1. Ta₅W (space group Cmmm): r2SCAN a-axis lattice constant 4.635 Å, unit cell dimension b 13.99 Å, c-axis length 3.265 Å, mass density 17.08 g/cm3, mean nearest-neighbour (NN) spacing 2.810 Å, Ta–neighbour distance averaged over the 8 closest atoms 2.847 Å
2. Cd₃Hg₂STe₄ (space group Imm2): r2SCAN a-axis lattice constant 4.561 Å, unit cell dimension b 4.563 Å, c-axis length 31.86 Å, mass density 6.416 g/cm3, mean nearest-neighbour (NN) spacing 2.763 Å
3. theta-Al₂O₃, -1% uniaxial strain parallel to [010]: r2SCAN a-axis lattice constant 11.86 Å, unit cell dimension b 2.880 Å, c-axis length 5.619 Å, mass density 3.636 g/cm3, mean nearest-neighbour (NN) spacing 1.783 Å, shortest center-to-vertex distance in the Al coordination polyhedron 1.750 Å [lab value: Al2O3 (C2/m): a = 11.795, b = 2.91, c = 5.621 Å (powder, diffraction structure refinement, on the paper's own axes); unstrained Al2O3 (θ, C2/m): density = 3.69 g/cm³]
4. NiSn (space group P6₃/mmc), -1.5% uniaxial strain parallel to [0001]: r2SCAN a-axis lattice constant 3.965 Å, c-axis length 4.967 Å, mass density 8.711 g/cm3, mean nearest-neighbour (NN) spacing 2.544 Å, shortest center-to-vertex distance in the Sn coordination polyhedron 2.604 Å, longest Sn bond length in the first coordination shell 2.604 Å [lab value: unstrained NiSn (NiAs type, P63/mmc): a = 4.048, c = 5.123 Å (298 K)]
5. LiCuGa₂Se₄ (space group I4̄): r2SCAN a-axis lattice constant 5.699 Å, c-axis length 11.05 Å, mass density 4.867 g/cm3, mean nearest-neighbour (NN) spacing 2.431 Å, shortest center-to-vertex distance in the Ga coordination polyhedron 2.419 Å, longest Ga bond length in the first coordination shell 2.428 Å
6. MgCrF₆ (space group R3̄): PBEsol (remark: doubtful) a-axis lattice constant 5.160 Å [lab value: a = 5.091 Å (LiSbF6 type)]
7. SrFeCoSi₂ (space group I4̄m2), under biaxial strain of +0.75% in the (001) plane: r2SCAN a-axis lattice constant 4.005 Å, c-axis length 10.51 Å, mass density 5.094 g/cm3, mean nearest-neighbour (NN) spacing 2.448 Å, shortest center-to-vertex distance in the Co coordination polyhedron 2.245 Å, longest Co bond length in the first coordination shell 2.245 Å
8. AgHfPO₅ (space group C2/c): r2SCAN a-axis lattice constant 7.110 Å, unit cell dimension b 8.709 Å, c-axis length 7.605 Å, mass density 6.292 g/cm3, mean nearest-neighbour (NN) spacing 1.740 Å, angle between the a and c axes of the conventional cell 117.0 °
9. Na2LiRhCl6 (space group R3), +0.8% uniaxial strain along [0001]: r2SCAN a-axis lattice constant 6.431 Å, c-axis length 19.91 Å, mass density 2.574 g/cm3, mean nearest-neighbour (NN) spacing 2.459 Å, shortest center-to-vertex distance in the Cl coordination polyhedron 2.367 Å, longest Cl bond length in the first coordination shell 2.840 Å
10. PbGe2F6 (space group C2/m): r2SCAN a-axis lattice constant 9.978 Å, unit cell dimension b 6.805 Å, mass density 5.079 g/cm3, mean nearest-neighbour (NN) spacing 1.933 Å, angle between the a and c axes of the conventional cell 99.78 °
11. NbNi₅ (space group Cmmm): r2SCAN a-axis lattice constant 3.598 Å, unit cell dimension b 10.60 Å, c-axis length 3.622 Å, mass density 9.290 g/cm3, mean nearest-neighbour (NN) spacing 2.492 Å
12. Zr₂CN (space group R3̄m): PBEsol a-axis lattice constant 3.265 Å, c-axis length 15.99 Å, mass density 7.037 g/cm3, mean nearest-neighbour (NN) spacing 2.306 Å
13. Fe2Co (space group Cmmm): PBEsol a-axis lattice constant 3.964 Å, unit cell dimension b 11.91 Å, c-axis length 2.799 Å, mass density 8.577 g/cm3, mean nearest-neighbour (NN) spacing 2.426 Å
14. Ba₄Zr₃O₁₀ (space group I4/mmm): HSE06 a-axis lattice constant 4.193 Å, c-axis length 30.16 Å, mass density 6.157 g/cm3, mean nearest-neighbour (NN) spacing 2.256 Å
15. NaCeSe₂ (space group R3̄m): PBEsol a-axis lattice constant 4.235 Å, c-axis length 20.58 Å, mass density 5.004 g/cm3, mean nearest-neighbour (NN) spacing 2.961 Å [lab value: a = 4.303, c = 20.76 Å (NaFeO2 type)]
16. MgCd₂Zn₄O₇ (space group R3m): r2SCAN a-axis lattice constant 3.295 Å, c-axis length 57.85 Å, mass density 5.704 g/cm3, mean nearest-neighbour (NN) spacing 1.987 Å
17. Ca2PtPd (space group Fm-3m): r2SCAN a-axis lattice constant 6.966 Å, mass density 7.499 g/cm3, mean nearest-neighbour (NN) spacing 3.016 Å
18. MgZn₄S₃Se₂ (space group R3m): r2SCAN a-axis lattice constant 3.926 Å, c-axis length 48.20 Å, mass density 4.181 g/cm3, mean nearest-neighbour (NN) spacing 2.380 Å
19. hexagonal Y₂O₃ (space group P3̄m1), +0.75% uniaxial strain parallel to [11̄00]: r2SCAN a-axis lattice constant 3.672 Å, c-axis length 5.842 Å, mass density 5.532 g/cm3, mean nearest-neighbour (NN) spacing 2.269 Å, shortest center-to-vertex distance in the Y coordination polyhedron 2.199 Å, longest Y bond length in the first coordination shell 2.599 Å [lab value: unstrained Y2O3 (cubic, Ia-3): density = 5 g/cm³]
20. ZrNbN₂ (space group C2/m): r2SCAN a-axis lattice constant 4.498 Å, unit cell dimension b 4.496 Å, c-axis length 4.501 Å, mass density 7.740 g/cm3, mean nearest-neighbour (NN) spacing 2.248 Å, Nb–neighbour distance averaged over the 6 closest atoms 2.249 Å
21. Ti₃Mg₂ (space group R3̄m): r2SCAN a-axis lattice constant 4.743 Å, c-axis length 14.54 Å, mass density 3.382 g/cm3, mean nearest-neighbour (NN) spacing 2.864 Å
22. Ca2PbTe3 (space group P-3m1): r2SCAN a-axis lattice constant 4.552 Å, c-axis length 11.21 Å, mass density 5.530 g/cm3, mean nearest-neighbour (NN) spacing 3.214 Å
23. TiSn₃S₈ (space group R3̄m): r2SCAN a-axis lattice constant 7.376 Å, c-axis length 17.49 Å, mass density 3.993 g/cm3, mean nearest-neighbour (NN) spacing 2.511 Å
24. LiNbO3-type ZnSnO₃ (space group R3c), +2.25% uniaxial strain parallel to [0001]: r2SCAN a-axis lattice constant 5.239 Å, c-axis length 14.34 Å, mass density 6.784 g/cm3, mean nearest-neighbour (NN) spacing 2.005 Å, shortest center-to-vertex distance in the Sn coordination polyhedron 2.049 Å, longest Sn bond length in the first coordination shell 2.106 Å [lab value: unstrained ZnSnO3 (R3c): a = 5.262, c = 14.003 Å (powder)]